First-principles data

Within MACE-MPA-0 (machine-learned potential), ordered K0.5Na0.5AgTe (P-3m1) (remark: without LO-TO splitting) is found to have a maximum zone-center phonon frequency (no LO-TO splitting) of 146 cm-1. Within r²SCAN, MgScCu2 (Fm-3m) (+2% biaxial strain in the (111) plane, other dimensions held) (remark: without LO-TO splitting) is found to have a maximum zone-center phonon frequency (no LO-TO splitting) of 271 cm-1. PbZn3Se2Te2 (R3m) (on the lattice of HgZn3Se2Te2) was studied in GGA-PBEsol (remark: without LO-TO splitting), where its maximum zone-center phonon frequency (no LO-TO splitting) equals 227 cm-1. HfSiO4 (I41/a) (on the lattice of TiSiO4) was studied in GGA-PBEsol (remark: without LO-TO splitting), where its maximum zone-center phonon frequency (no LO-TO splitting) equals 998 cm-1. In experiments on unstrained HfSiO4 (I41/amd), the highest zone-centre phonon is 1022 cm⁻¹ (powder, Raman spectroscopy). Within GGA-PBEsol, CdZn3S4 (Amm2) (+0.8% biaxial strain in the (001) plane) (remark: without LO-TO splitting) is found to have a maximum zone-center phonon frequency (no LO-TO splitting) of 328 cm-1. Within PET-OMAD-S (machine-learned potential), ordered Ga0.5Al1.5BP3 (P3m1) (remark: without LO-TO splitting) is found to have a maximum zone-center phonon frequency (no LO-TO splitting) of 739 cm-1. Within r2SCAN+D3(BJ), ordered GaTe0.5S0.5 (P6_3mc) (at 4 GPa) (remark: without LO-TO splitting) is found to have a maximum zone-center phonon frequency (no LO-TO splitting) of 334 cm-1. monoclinic Ga2O3 (-2% biaxial strain in the (001) plane) was studied in GGA-PBEsol (remark: without LO-TO splitting), where its maximum zone-center phonon frequency (no LO-TO splitting) equals 744 cm-1. In experiments on unstrained Ga2O3 (β, C2/m), the highest zone-centre phonon is 772 cm⁻¹ (298 K, Ag(10), highest Raman-active mode). SrIn2O4 (Pnma) (+2.4% uniaxial strain along [001], other dimensions held) was studied in r²SCAN (remark: without LO-TO splitting), where its maximum zone-center phonon frequency (no LO-TO splitting) equals 570 cm-1. NbInGa (Cmcm) was studied in r²SCAN (remark: without LO-TO splitting), where its maximum zone-center phonon frequency (no LO-TO splitting) equals 229 cm-1. TiIr (Cmmm) (+1.5% biaxial strain in the (001) plane) was studied in MACE-MPA-0 (machine-learned potential) (remark: without LO-TO splitting), where its maximum zone-center phonon frequency (no LO-TO splitting) equals 263 cm-1. Within PET-OMat-S (machine-learned potential), CaAl4As4Se (R3m) (remark: without LO-TO splitting) is found to have a maximum zone-center phonon frequency (no LO-TO splitting) of 384 cm-1.